Calculations on BaGe3 [P6_3/mmc] with r²SCAN yield a cell volume per atom of 26.1 Å^3/atom.
Calculations on FeLaGe3 [I4mm] with r²SCAN yield a maximum magnetic moment on an individual atom of 1.71 μB, a magnetisation μ0M of 0.14 T, an absolute spin polarisation at the Fermi level of 6 % and a FM stabilisation energy against the most favourable competing order of 47 meV per magnetic atom.
With HSE06, we obtain for GeV2O6 [P-1] (remark: without scattering by spins) a κL along a at 300 K (HSE06, BTE) of 18.82 W/mK, a lattice thermal conductivity κb at 300 K from HSE06 BTE calculations of 9.02 W/mK, a phonon thermal conductivity along c at 300 K from Boltzmann transport calculations with the HSE06 hybrid functional of 10.63 W/mK, a Tr(κL)/3 of the isotope-pure crystal at 300 K from the phonon Boltzmann equation with HSE06 of 12.84 W/mK and a lattice thermal conductivity along the most conductive direction at 300 K from the Boltzmann transport equation with HSE06 of 19.21 W/mK.
Calculations on beta-Mg2Si (start: r²SCAN) with GW (G0W0 from r²SCAN) yield a computed band gap Eg of 0.77 eV. In the lab, it shows a band gap of 0.77 eV (antifluorite, 0 K).
With r²SCAN0, we obtain for GaMgLiF6 [P4_2nm] a high-frequency dielectric constant of 1.99, a lowest Γ-point optical vibrational wavenumber of 81 cm^-1 and a top of the phonon spectrum at Γ with the LO–TO correction applied of 645 cm^-1.
Calculations on ThCu2K2S4 [C2/m] with HSE06 yield a net magnetic moment μ of 0.00 Bohr magnetons per atom.
With r²SCAN, with independent particles, we obtain for Ir2Bi5O12 [C2/m] (gap: HSE06) a thickness giving an optical density (OD) of 3 at a wavelength of 193 nm of 67 nm, a n (film, λ = 193 nm) of 2.36 and an optical constant k of the film at 193 nm of 1.55.
With r²SCAN+rVV10, we obtain for Al5Ni2Hf [I4/mmm] a bulk modulus of 137 GPa.
With r²SCANh, we obtain for Cu8GeS6 [Pna2_1] a net magnetic moment μ of 0.00 Bohr magnetons per atom.
Calculations on CuAu-ordered GaAlAs2 [P-4m2] with HSE06 yield a computed lowest direct bandgap of 1.88 eV, a mass density of 4.46 g/cm3 and a decomposition energy (negative if stable) of 4 meV atom⁻¹.
Calculations on Na2SiO3 [Cmc21] with r²SCAN+rVV10 yield an E_f of -2.58 eV per atom. When it is measured, the formation enthalpy is -1528 kJ/mol (298.16 K, crystalline).
Calculations on SnZnCu2Te2Se2 [C2] with r²SCAN yield a modulus of rigidity (G) of 25 GPa and a Young's modulus of 66 GPa.
Calculations on CaGeO3 wollastonite [P-1] with r²SCANh yield a cell volume per atom of 14.4 Å^3/atom. Experiment gives it a volume of 14.31 Å³/atom (diffraction).
With r²SCAN+U, we obtain for CaV2O5 [Pmmn] a modulus of rigidity (G) of 49 GPa and a Young's modulus of 122 GPa.
Calculations on Cd2AgBO4 [I-42m] (wavelength: 355, thickness: 2000, diameter: 50, bias: 3, gap: HSE06, bands: semilocal, electron mobility: 174) with a device simulation on DFT inputs (remark: with an input set by hand) yield an electron drift mobility in the photodiode of 174.0 cm2/V·s.
Calculations on Tc2Ge [I4/mmm] with r²SCAN yield a cell volume per atom of 13.9 Å^3/atom.